Formula, Space group, System, Method, Remark, Result, experiment
AgBaS2ScSe, "Cmcm, orthorhombic", at p = 3 GPa, HSE, -, "calculated direct gap Eg,dir 2.082 eV", -
Mo3SSe7W, "P3m1, trigonal", at p = 1.5 GPa, HSE06+D3(BJ), -, volume per atom 18.2 Å^3/atom, -
Cu2HgPbS4, "I-42m, tetragonal", -, r²SCAN, -, volume per atom 22.2 Å^3/atom, -
In2Mg, "C2/c, monoclinic", -, DFT-LDA, -, density of states N(E) averaged over approximately EF ± 0.2 eV 0.437 states/eV per atom, -
CdF6ScTl, "P312, trigonal", -, GGA-PBEsol, -, single-crystal elastic constant C13 21.05 GPa; single-crystal elastic constant C33 25.42 GPa; single-crystal elastic constant C44 10.85 GPa; Hill-averaged Poisson ratio 0.346; longitudinal sound speed in the polycrystalline material 3.064 km s⁻¹; transverse sound velocity vt of the polycrystalline aggregate 1.488 km s⁻¹, -
CdF6Hf, "Fm-3m, cubic", at p = 16 GPa, WC, -, volume per atom 16.2 Å^3/atom, -
F6MnRb2V, "Fm-3m, cubic", -, GGA-PBEsol, -, frequency of the lowest Γ-point optical mode (negative values denote imaginary frequencies) 91.62 cm-1, -
InMnSn, "I4mm, tetragonal", -, MACE-MPA-0 (machine-learned potential), -, enthalpy of formation 0.18 eV atom⁻¹, -
NbRh3In2, P4/mmm, -, HSE03, -, bulk modulus B0 187 GPa, -
HgW8, "I4/mmm, tetragonal", lattice parameters set to Ta8Hg values, mTASK, -, density of states N(E) averaged over approximately EF ± 0.2 eV 0.718 states/eV per atom, -
BaMgO8Si2Zn2, "P-3, trigonal", -, HSE, -, calculated band gap Eg 5.59 eV, -
nickel ditelluride, "Pnnm, orthorhombic", -, DFT-LDA, without LO-TO splitting, highest phonon wavenumber at q = 0 (without LO–TO splitting) 207 cm-1, -
C40 chromium disilicide, -, -, r²SCAN, -, calculated band gap Eg 0.57 eV, "band gap 0.35 eV (C40 hexagonal, indirect)"
ordered Sn0.5Ge0.125Si0.375, "R3m, rhombohedral", -, DFT-LDA, without LO-TO splitting, highest phonon wavenumber at q = 0 (without LO–TO splitting) 452 cm-1, -
Ga3In2P3Sb2, "R3m, rhombohedral", -, SOGGA, -, volume per atom 25.2 Å^3/atom, -
As3BGa4Sb2, "R3m, rhombohedral", -, GGA-PBEsol, -, volume per atom 23.1 Å^3/atom, -
BaNiZnF6, P312, -, GGA-PBEsol, doubtful: two programs disagree under PBEsol, calculated band gap Eg 1.70 eV, -
Ag2CaS4Si, "I222, orthorhombic", -, MACE-MPA-0 (machine-learned potential), -, θD^el 211.8 K, -
Cd4SnTe5, "R3m, rhombohedral", -, HSE, -, volume per atom 37.3 Å^3/atom, -
Br2ISc, "P63/mmc, hexagonal", lattice parameters set to TlBr2I values, HISS, doubtful: the gap is so narrow that the bands may be crossed or inverted, "calculated direct gap Eg,dir 0.179 eV", -
KRbS, "F-43m, cubic", -, r²SCAN, -, volume per atom 36.4 Å^3/atom, -
wurtzite cadmium telluride, "P63mc, hexagonal", -1% uniaxial deformation along [0001], DFT-LDA, -, calculated band gap Eg 0.68 eV, "CdTe (P63mc): band gap 1.47 eV (film, UV-Vis absorption)"
PtV2Si2, P4/mbm, -, PBEsol+DMFT, -, calculated band gap Eg 0.00 eV, -
S2Se3TeV3, "Cm, monoclinic", -, HSE06+D3(BJ), -, calculated band gap Eg 0.48 eV, -